Computed values

compound, symmetry, system, experimental value, theory, theoretical bandgap [eV]
MnZn3Te4, P-42m, "+1.6% biaxial strain in the (110) plane, other dimensions held", -, revM11, 6.24
Ti2MoNbC4, P4mm, -, -, HISS, 0.00
SnTiS2Se2, P3m1, at 2 GPa, -, TPSSh, 0.59
Ti2MoAl, Fm-3m, -, -, optB88-vdW+SOC, 0.00
Ba3Lu4O9, R3, -, "band gap 5.64 eV (powder, diffuse reflectance)", HSE06, 5.00
ScKTe2, P-3m1, -, -, evGW@r2SCAN, 2.80
Ga3P2As, I-4m2, "-3% biaxial strain in the (001) plane, other dimensions held", -, HSE06, 1.90
Pb2ZnO2BrCl, Cm, -, -, vdW-DF3-opt2, 2.34